DFT results

## AcGaGe (I4_1md)
DFT-PBEsol results
atomic volume: 25 A^3/atom

## CaGa2O4 (P21/m)
DFT (r2SCAN) results
atomic volume: 12 A^3/atom
experiment: CaGa2O4 (P21/c): volume 13.29 Å³/atom (diffraction)

## HS–Si–O–Si(O)–NH2 surface dimer under +0.5% strain
VASP (PBE, half hole) results
left-atom Si 2p BE shift: 1.55 eV
Si 2p binding energy shift of the right atom: 1.73 eV

## 30 µm film of 4H-polytype GaN doped to 2 × 10¹⁵ per cm³
PBE bands corrected to HSE06 with PBE electron-phonon scattering, in energy-diffusion and device equations results
reverse breakdown voltage V_BR: 4070 V

## Hf2Ir (I4/mcm)
DFT (r2SCAN) results
atomic volume: 20 A^3/atom

## ZnTe:As (N_As = 10^19.5 cm⁻³, T_growth = 750 °C, anion share = 0.35)
VASP (PBEsol) results
log10 of the hole concentration in cm⁻³: 19.50
acceptor ionization energy: 0.0447 eV
log10 of the compensating charge density in cm⁻³: 13.07
thermodynamic supersaturation: -0.273 eV

## Pd5SbP (P4/mmm)
DFT (r2SCAN) results
heat of formation: -0.5 eV/atom

## BaCu (P6_3/mmc)
DFT-PBE results
atomic volume: 36 A^3/atom

## GaP subjected to +0.39% strain with Mg impurities at a density of 1×10¹³ cm⁻³
VASP (r2SCAN) results
binding energy: 46.7 meV
root-mean-square radius: 2.43 nm

## CeRhSb (P63/mmc), (0001) surface
r2SCAN+rVV10 results
remark: perhaps lowered by a distortion
surface energy per unit area: 1.3 J/m^2

## Ho2CuAuPb2 (P3m1)
DFT (r2SCAN) results
atomic volume: 23 A^3/atom

## Sr6YSc(BO3)6 (R-3)
hybrid DFT (HSE06) results
calculated min. direct gap: 6.61 eV

## ordered SrBr1.6Cl0.4 (P4/n)
r2SCAN+rVV10 results
heat of formation: -2.5 eV/atom

## PrFeSi3 (I4mm)
DFT (r2SCAN) results
atomic volume: 17 A^3/atom

## GaP, doped with 10^18.1 cm⁻³ Mg, grown at 1000 °C with anion share 0.8 and 10^−2 bar of hydrogen, annealed at 500 °C
Our DFT code (r2SCAN) results
log10 of the hole concentration in cm⁻³: 18.00
acceptor ionization energy: 0.0392 eV
thermodynamic supersaturation: -0.607 eV

## defect chalcopyrite ZnGa2Se4
r2SCAN+rVV10 results
heat of formation: -0.8 eV/atom

## Si11N12 (I-43m)
DFT (r2SCAN) results
calculated band-gap energy: 4.4 eV

## PaAl4 (Imma), interstitial H
DFT (r2SCAN) results
binding energy E_b of one inserted H atom: 0.05 eV
V(host + one H atom) − V(host): 0.7 Å^3
Δμ_tot of the cell upon incorporation of a single H atom: 0.00 μB

## CN|Si2|CH3 at +1.9% strain with 21×10¹² electrons per cm²
Our DFT code (LDA, rigid bands) results
Stark shift of E_g: 6 meV
gate voltage: -1.99 V
capacitance-equivalent thickness t_CET: 1.73 nm

## Sc3Ni5 (Cmmm)
DFT (r2SCAN) results
calculated band-gap energy: 0.0 eV

## TaZnB4 (P6/mmm)
DFT-PBE results
atomic volume: 9 A^3/atom

## ThSb2Te (Cmcm)
r2SCAN+rVV10 results
ρ: 8.13 g/cm³
E_hull (compound itself excluded from the hull): 58 meV/atom
cohesive energy: 4.48 eV/atom
Fermi-level density of states: 0.17 per eV per atom

## Tl2TeI4 (I4/mmm)
r2SCAN+rVV10 results
total magnetic moment per atom: 0.0 Bohr magnetons per atom

## O in a 2.7 µm thick Si layer doped to 3 × 10¹⁴ cm⁻³
VASP (PBE, full mesh) results
position of the first defect level above the top of the valence band: 0.900 eV
position of the last level below the conduction band minimum (CBM): 0.254 eV
dark current density (log10): -19.5 A/cm²

## 1T-TiTe2
rev-vdW-DF2 results
ρ: 6.32 g/cm³
E_hull (compound itself excluded from the hull): -39 meV/atom
Fermi-level density of states: 0.52 per eV per atom
experiment: density 6.34 g/cm³ (hexagonal)

## SrPd2Si2 (I4/mmm), (105) surface
r2SCAN+rVV10 results
surface energy per unit area: 1.3 J/m^2

## KIr2Ge2 (I4/mmm)
DFT (r2SCAN) results
ρ: 9.57 g/cm³
cohesive energy: 4.93 eV/atom
Fermi-level density of states: 0.40 per eV per atom

## CdGaI3 (R-3)
r2SCAN+rVV10 results
ρ: 5.12 g/cm³
E_hull (compound itself excluded from the hull): 79 meV/atom
cohesive energy: 2.24 eV/atom

## ScNbN2Br2 (P2/c), (010) surface
r2SCAN+rVV10 results
ionisation energy: 6.8 eV

## K4ZnBeO4 (I222), neutral vacancy on the Zn sublattice, zinc chemical potential at its upper limit
DFT (r2SCAN) results
formation energy: 4.0 eV

## CuAlTe2 (Pmc2_1), H at an interstitial site
r2SCAN, against HSE06's band edges results
donor level below the CBM: 1.31 eV
acceptor level of interstitial hydrogen above the valence-band maximum: 0.39 eV
trap depth of the deepest defect level, relative to the nearest band edge: 0.39 eV

## co-doped SiGe alloy (Ge fraction 8%, Ga doping 10^20.16/cm³, Sn doping 10^20.1/cm³, growth temperature 900 °C)
VASP (PBEsol with hybrid band edges) results
remark: in holes, at the solubility limit
log10 of the doping limit per cubic centimeter: 19.61